First-principles data

Crystal, Space group, System, Theory, Result, measured
PbO, P4/nmm, -, r2SCAN, density 8.70 g/cm^3, density 9.35 g/cm³ (litharge (tetragonal))
CuScTe2, P3m1, -, r²SCAN+rVV10, average volume per atom 25.6 Å³ per atom, -
Pt3Ga2Al4, P-3m1, -, r2SCAN, "width of the energy window where the principal components of Re ε differ in sign 0.00 eV; chroma C* 28; CIELAB L* 93; a* (+ red, − green) -8; CIE b* 27; lowest plasma energy ħω_p over all polarisations 7.34 eV", -
LiSc2Ru, Fm-3m, -, PBEsol with the coupling to phonons, Sommerfeld coefficient 9.11 mJ/(mol K²), -
Na2HfSe3, R-3, -, r²SCAN+rVV10, net spin moment 0.00 μ_B/atom, -
LiC5O4N2H3·H2O, P1, -, r²SCAN+rVV10, density 1.82 g/cm^3; energy above the lowest-energy combination of other phases 84 meV/atom; cohesive energy E_c 5.06 eV atom⁻¹, -
LaLuCd2, Fm-3m, -, anisotropic Eliashberg theory in PBEsol, superconducting transition temperature from anisotropic Eliashberg theory 2.7 K, -
BaMg2Se2S, Cmc2_1, -, "r²SCAN, for one domain at 0 K", abs(d_33) 43.8 pC/N, -
BiNbS2, P-6m2, -, "r²SCAN+rVV10, from the optical spectrum", conduction-electron plasma energy 5.25 eV, -
KBiW2O8, C2, -, r2SCAN, E_f -2.15 eV atom⁻¹, -
NiMnI4, Imma, -, r²SCAN+U, "highest magnetic moment on any atom 4.62 Bohr magnetons; saturation magnetization 0.00 T; lowest energy among non-FM spin configurations, referenced to FM -5 meV per magnetic atom", -
TiBe12, I4/mmm, -, r2SCAN, E_f -0.16 eV atom⁻¹, -
half-Heusler ZrPdSn, -, -, r2SCAN, calculated smallest valence-to-conduction band separation at the same k-point 1.26 eV, -
CoH, Fm-3m, -, r2SCAN, "highest magnetic moment on any atom 1.55 Bohr magnetons; saturation magnetization 0.00 T; lowest energy among non-FM spin configurations, referenced to FM -38 meV per magnetic atom", "ordered moment 1.3 μB (powder, for Co)"
Rb2Hf2O5, C2/m, -, r2SCAN, E_f -3.02 eV atom⁻¹, -
Rb2TlAgCl6, Fm-3m, -, time-dependent LDA, main peak position of the TDDFT energy-loss function 22.8 eV, -
ZrSe2, P-3m1, -, HSE06+D3, net spin moment 0.00 μ_B/atom, -
K2BaSnTe4, I-42m, -, r2SCAN, average volume per atom 38.2 Å³ per atom, -
TlSrPOS3, Pnma, -, r2SCAN, E_f -1.42 eV atom⁻¹, -
CdSb, Immm, -, r2SCAN, density 7.56 g/cm^3; energy above the lowest-energy combination of other phases 145 meV/atom; cohesive energy E_c 1.77 eV atom⁻¹; electronic DOS g(E_F) 0.46 per eV per atom, "CdSb (orthorhombic, Pbca): density 6.92 g/cm³"
MoO2F2, Cmcm, -, r²SCAN+rVV10, average volume per atom 12.6 Å³ per atom, -
layered LiRhO2, R-3m, -, r2SCAN, direction-averaged phonon thermal conductivity of the isotopically pure crystal at 300 K from the Boltzmann transport equation with r2SCAN 6.37 W/mK; 4ph scattering rate Γ_4ph normalised by the total rate for heat-carrying modes at 300 K (BTE with r2SCAN force constants) 33 %, -
PdCuBe, P4/mmm, -, r2SCAN, net spin moment 0.00 μ_B/atom, -
PdPtTe2, P-3m1, -, r²SCAN+rVV10, E_f -0.29 eV atom⁻¹, -
BaIr2In9, P6/mmm, -, r2SCAN, E_f -0.40 eV atom⁻¹, -
ThPO, P-3m1, -, r2SCAN, E_f -2.39 eV atom⁻¹, -
4H-PbI2, -, carriers: holes, "PBEsol, with HSE06's band energies", acoustic scattering fraction of the p-type resistivity ρ_ac/ρ (nearest 5%) 5 %; valence-band DOS mass m*_DOS based on HSE06 band energies 0.58 m0, -
Hg2HfF6, R3m, -, r2SCAN, average volume per atom 21.4 Å³ per atom, -
Li6NBr3, Fm-3m, -, r²SCAN+D4, E_f -1.19 eV atom⁻¹, -
Cs3Na2GeAs3, P-62m, -, HSE06, calculated E_g 1.23 eV, -
Pb2Os(CN)6, P-3, -, r²SCAN+rVV10, net spin moment 0.00 μ_B/atom, -
Rb2InSn3O8, R-3m, -, r2SCAN, E_f -1.74 eV atom⁻¹, -